{"formula": "In2Ge3S3Te3", "sg": "R3m", "xc": "rVV10", "average DOS within approximately ±0.4 eV of the Fermi level [states/eV per atom]": 0.264}
{"formula": "ordered Cu5Al0.5In0.5", "sg": "P-62m", "case": "ε_biax = +1% in the (0001) plane", "xc": "optB88-vdW", "average DOS within approximately ±0.4 eV of the Fermi level [states/eV per atom]": 0.282}
{"formula": "SnTe2", "sg": "Pa-3", "case": "Pbca prior to optimization", "xc": "DFT-LDA", "remark": "doubtful", "average DOS within approximately ±0.4 eV of the Fermi level [states/eV per atom]": 0.551}
{"formula": "Ba3FeTa2O9", "sg": "P-3m1", "case": "+1.5% biaxial strain in the (0001) plane", "xc": "GGA-PBEsol", "average DOS within approximately ±0.4 eV of the Fermi level [states/eV per atom]": 0.205, "spin polarization near the Fermi level [%]": -99.95, "highest spin moment of any atom [Bohr magnetons]": 3.568, "energy difference ΔE with respect to the unstrained lattice [meV per atom]": 5.607, "average of the two in-plane principal stresses (tension taken as positive) [GPa]": 4.334}
{"formula": "Ru2Ir9Co", "sg": "P4/mmm", "case": "pressure: 3 GPa", "xc": "r²SCAN", "average DOS within approximately ±0.4 eV of the Fermi level [states/eV per atom]": 0.914, "spin polarization near the Fermi level [%]": -2.47, "highest spin moment of any atom [Bohr magnetons]": 1.963}
{"formula": "ordered Hf1.5Zr0.5CS", "sg": "P-6m2", "case": "15% unlike-species pairs, P-6m2 ordering", "xc": "r2SCAN-L", "average DOS within approximately ±0.4 eV of the Fermi level [states/eV per atom]": 0.214}
{"formula": "Co2CuPtRu2Si6", "sg": "Pm", "xc": "r²SCAN", "average DOS within approximately ±0.4 eV of the Fermi level [states/eV per atom]": 0.438}
{"formula": "ordered HfTa0.5Nb0.5Cr4", "sg": "P-4m2", "xc": "DFT-LDA", "average DOS within approximately ±0.4 eV of the Fermi level [states/eV per atom]": 0.781}
{"formula": "Sr4Au2O", "sg": "P21/m", "xc": "MS-B86bl", "average DOS within approximately ±0.4 eV of the Fermi level [states/eV per atom]": 0.472}
{"formula": "Ti3VAl2N2", "sg": "P3m1", "xc": "HSE", "average DOS within approximately ±0.4 eV of the Fermi level [states/eV per atom]": 0.356}
{"formula": "HfZr2Ni4Ge4", "sg": "Immm", "case": "under uniaxial strain of +1% in the [100] direction, other dimensions fixed", "xc": "r²SCAN", "average DOS within approximately ±0.4 eV of the Fermi level [states/eV per atom]": 0.406, "energy difference ΔE with respect to the unstrained lattice [meV per atom]": 1.347, "uniaxial stress (tension positive) [GPa]": 2.845}
{"formula": "Mn3Si2Te6", "sg": "P-31c", "measured": "ordered moment = 4.55 μB (for Mn, neutron diffraction)", "xc": "DFT-LDA", "remark": "not the ground state", "average DOS within approximately ±0.4 eV of the Fermi level [states/eV per atom]": 0.612, "spin polarization near the Fermi level [%]": -16.96, "highest spin moment of any atom [Bohr magnetons]": 4.083}
{"formula": "MnPd2Al4", "sg": "R-3m", "case": "spins alternating (0001) planes", "xc": "HISS", "average DOS within approximately ±0.4 eV of the Fermi level [states/eV per atom]": 0.200, "highest spin moment of any atom [Bohr magnetons]": 4.085}
{"formula": "Rb2CrCl2Br2", "sg": "I4/mmm", "case": "spins alternating (101) planes", "xc": "MVS", "average DOS within approximately ±0.4 eV of the Fermi level [states/eV per atom]": 0.251, "highest spin moment of any atom [Bohr magnetons]": 3.781}
{"formula": "TiMoGe", "sg": "Pnma", "case": "at 5 GPa", "xc": "OFR2", "average DOS within approximately ±0.4 eV of the Fermi level [states/eV per atom]": 0.515}
{"formula": "Ti4ZrTe10", "sg": "P-3m1", "xc": "r2SCAN+rVV10", "average DOS within approximately ±0.4 eV of the Fermi level [states/eV per atom]": 0.454}
{"formula": "L12-ordered CoPt3", "case": "parallel spin alignment", "measured": "CoPt3 (L1_2 ordered, Pm-3m): ordered moment = 1.64 μB (for Co, bulk, chemically ordered, polarized neutron scattering)", "xc": "r²SCAN", "average DOS within approximately ±0.4 eV of the Fermi level [states/eV per atom]": 0.795, "spin polarization near the Fermi level [%]": -16.67, "highest spin moment of any atom [Bohr magnetons]": 2.274}
{"formula": "Pt2Pd8MgInGe2", "sg": "I4/mmm", "case": "ε_biax = +1.2% in the (001) plane", "xc": "GGA-PBEsol", "average DOS within approximately ±0.4 eV of the Fermi level [states/eV per atom]": 0.643, "energy difference ΔE with respect to the unstrained lattice [meV per atom]": 2.067, "average of the two in-plane principal stresses (tension taken as positive) [GPa]": 1.857}
{"formula": "ordered Al0.5In0.5Bi2Se4", "sg": "P2/m", "xc": "DFT-LDA", "average DOS within approximately ±0.4 eV of the Fermi level [states/eV per atom]": 0.385}
{"formula": "ordered NbS0.5Se0.5Te", "sg": "P3m1", "case": "31% unlike-species pairs, P3m1 ordering", "xc": "r2SCAN+D3(BJ)", "average DOS within approximately ±0.4 eV of the Fermi level [states/eV per atom]": 0.726, "relative energy taking the P3m1 atomic ordering with 8% unlike-species pairs as zero [meV per atom]": 0.415}
{"formula": "MgNi2Ga", "sg": "P4/mmm", "xc": "GGA-PBEsol", "average DOS within approximately ±0.4 eV of the Fermi level [states/eV per atom]": 0.526}
{"formula": "ScMn2Al5", "sg": "I4/mmm", "case": "ε_biax = +1.6% in the (001) plane", "xc": "r²SCAN", "average DOS within approximately ±0.4 eV of the Fermi level [states/eV per atom]": 0.393, "highest spin moment of any atom [Bohr magnetons]": 3.235, "energy difference ΔE with respect to the unstrained lattice [meV per atom]": 4.140, "average of the two in-plane principal stresses (tension taken as positive) [GPa]": 2.683}
{"formula": "Mg2TaO3", "sg": "C2/m", "xc": "LAK", "remark": "doubtful: a missing or small moment may come from starting with too little spin, or none", "average DOS within approximately ±0.4 eV of the Fermi level [states/eV per atom]": 0.294}
{"formula": "TaV5Nb", "sg": "P-1", "xc": "GGA-PBEsol", "average DOS within approximately ±0.4 eV of the Fermi level [states/eV per atom]": 1.484}